DFT results

According to vdW-DF2, L12 Fe3Ge (+3% biaxial strain in the (001) plane) has a mean density of states in a window of roughly ±0.2 eV centred on E_F of 0.771 states/eV per atom, a mean Fermi speed of 2.939 10⁵ m/s, a spin polarization P close to the Fermi level of -19.55 % and a maximum local spin moment of 2.386 Bohr magnetons. Experiment gives unstrained Fe3Ge (Pm-3m) an ordered moment of 2.2 μB (for Fe, magnetization and Mossbauer spectroscopy).
At the HSE06 level, V2Ni12Si7 [P-3, trigonal] (remark: doubtful: it includes the strain energy of another functional's geometry) shows a formation energy from the elements of -0.57 eV/atom.
According to r²SCAN, Sr3HfSnO7 [I4mm, tetragonal] has a calculated direct band gap of 4.151 eV.
At the r²SCAN level, V3Cr5 [Im-3m, cubic] shows a mean density of states in a window of roughly ±0.2 eV centred on E_F of 0.647 states/eV per atom.
At the GGA-PBEsol level, PtFeP2 [P2_1/m, monoclinic] (on the lattice of RuFeP2) shows an avg. NN distance r_NN of 2.236 angstrom and a mean distance between the platinum site and the 12 closest atoms of 2.666 angstrom.
At the r²SCAN level, chromium nitride (CrN) [I4/mmm, tetragonal] (-1% uniaxial strain along [100]) shows a net magnetization of 0.00 μ_B/atom.
According to LDA, GeSeTe [Immm, orthorhombic] (at 1.5 GPa) has a mean density of states in a window of roughly ±0.2 eV centred on E_F of 0.328 states/eV per atom.
At the SCAN level, brookite titanium dioxide [Pbca, orthorhombic] shows a conduction-band effective mass of 1.35 m_0. In the lab, TiO2 (anatase, I41/amd) shows an electron mass of 1 m_e (single crystal).
At the r²SCAN level, Ir8Te5S7 [P1] (-2.4% biaxial strain in the (001) plane) shows a median photon energy of the optical transitions of 2.478 eV, a total energy per atom referenced to zero strain of 23.15 meV atom⁻¹ and a mean in-plane stress (negative in compression) of -8.390 GPa.
At the GGA-PBEsol level, Ti3Zn5 [Pmmm, orthorhombic] shows a calculated density of 6.699 g/cm3, an avg. NN distance r_NN of 2.716 angstrom, a lattice constant a of 3.810 angstrom, a unit-cell parameter b of 3.898 angstrom, a lattice constant c of 7.852 angstrom and a mean distance between the zinc site and the 12 closest atoms of 2.740 angstrom.
According to evGW0@r²SCAN, Ge2SeTe [Pmn2_1, orthorhombic] (+2.4% biaxial strain in the (010) plane) has a calculated direct band gap of 1.179 eV.
According to PBEsol0, hexagonal yttrium oxide [P-3m1, trigonal] (-2.4% uniaxial strain along [1-100]) has a calculated direct band gap of 6.665 eV. Experimentally, unstrained Y2O3 (Ia-3) has a band gap of 5.6 eV (approximate).
At the HSE06 level, tungsten dioxide (WO2) [I4_1/amd, tetragonal] (remark: doubtful: it includes the strain energy of another functional's geometry) shows an energy relative to the rutile phase of 140.4 meV atom⁻¹.
At the r²SCAN level, Al3Sb2As [Cmcm, orthorhombic] (-2.4% uniaxial strain along [001]) shows a mean density of states in a window of roughly ±0.4 eV centred on E_F of 0.262 states/eV per atom, a total energy per atom referenced to zero strain of 3.876 meV atom⁻¹ and a uniaxial stress σ (positive in tension) of -2.362 GPa.
At the GGA-PBEsol level, Li2MgSn [F-43m, cubic] shows a mean density of states in a window of roughly ±0.2 eV centred on E_F of 0.079 states/eV per atom, an arithmetic mean of the Voigt and Reuss shear moduli of 26.81 GPa, a polycrystalline Young's modulus (Hill) of 65.20 GPa, an elastic constant C11 of 52.75 GPa, an elastic constant C12 of 31.04 GPa and an elastic constant C44 of 48.29 GPa.
According to rVV10, silver(II) hexafluoroantimonate (AgSb2F12) [P-1, triclinic] (-0.8% biaxial strain in the (001) plane) has a total energy per atom referenced to zero strain of 0.227 meV atom⁻¹ and a mean in-plane stress (negative in compression) of -0.274 GPa.